- rock-salt HfN (Fm-3m): PET-OMAD-S (machine-learned potential) shear modulus (Hill average) 159.6 GPa, Young's modulus (Hill average) 398.4 GPa, elastic constant C11 582.4 GPa, elastic constant C12 104.3 GPa, elastic constant C44 121.1 GPa, highest zone-centre vibration of the computed cell 518.1 cm⁻¹; vs observed: shear modulus 202 GPa (cubic), Young's modulus 420 GPa (ceramic, 298 K, 5% porosity), C11 679 GPa (295 K, neutron scattering), C12 119 GPa (rock salt), C44 150 GPa (rock salt)
- TiTaVC3 (I4mm): PET-OMat-S (machine-learned potential) shear modulus (Hill average) 184.8 GPa, Young's modulus (Hill average) 453.2 GPa, elastic constant C11 517.6 GPa, elastic constant C12 190.3 GPa, elastic constant C13 123.6 GPa, elastic constant C33 574.4 GPa
- AlBN2 (P-4m2): DFT (PBEsol) shear modulus (Hill average) 182.5 GPa, Young's modulus (Hill average) 446.8 GPa, elastic constant C11 576.3 GPa, elastic constant C12 43.79 GPa, elastic constant C13 168.2 GPa
- ordered Ta0.5Nb0.5N (No. 187): PET-OMat-S (machine-learned potential) shear modulus (Hill average) 218.0 GPa, Young's modulus (Hill average) 536.4 GPa, elastic constant C11 615.6 GPa, elastic constant C12 192.0 GPa, elastic constant C13 151.7 GPa, elastic constant C33 770.8 GPa
- Zr2TiN (No. 194): PET-MAD-S 1.6 (machine-learned potential) shear modulus (Hill average) 70.16 GPa, Young's modulus (Hill average) 176.2 GPa, elastic constant C11 241.8 GPa, elastic constant C12 75.31 GPa, elastic constant C13 58.12 GPa, elastic constant C33 217.0 GPa
- AgPb3 (No. 221): PET-OMAD-S (machine-learned potential) shear modulus (Hill average) 7.81 GPa, Young's modulus (Hill average) 22.21 GPa, highest zone-centre vibration of the computed cell 76.64 cm⁻¹, Poisson's ratio (Hill average) 0.421, longitudinal speed of sound in a polycrystal 2.253 km/s, transverse speed of sound in a polycrystal 0.831 km/s
- HfNbCSi (No. 123): PET-OMat-S (machine-learned potential) shear modulus (Hill average) 78.04 GPa, Young's modulus (Hill average) 201.2 GPa, elastic constant C11 247.4 GPa, elastic constant C12 150.2 GPa, elastic constant C13 62.37 GPa, elastic constant C33 392.4 GPa
- potassium tetrafluoroaurate (No. 140): PET-OMAD-S (machine-learned potential) shear modulus (Hill average) 9.75 GPa, Young's modulus (Hill average) 25.53 GPa, elastic constant C11 29.53 GPa, elastic constant C12 16.40 GPa, elastic constant C13 18.12 GPa, elastic constant C33 39.73 GPa